Crystal; Symmetry; Method; Result; experiment
orthorhombic perovskite neodymium scandium oxide; -; r2SCAN; V/N 13.0 Å^3/atom; volume 12.91 Å³/atom (diffraction)
wurtzite HgTe; P63mc; HSE06; theoretical energy gap 0.00 eV; HgTe (zincblende, F-43m): band gap 0.0 eV (298 K, zero-gap, direct)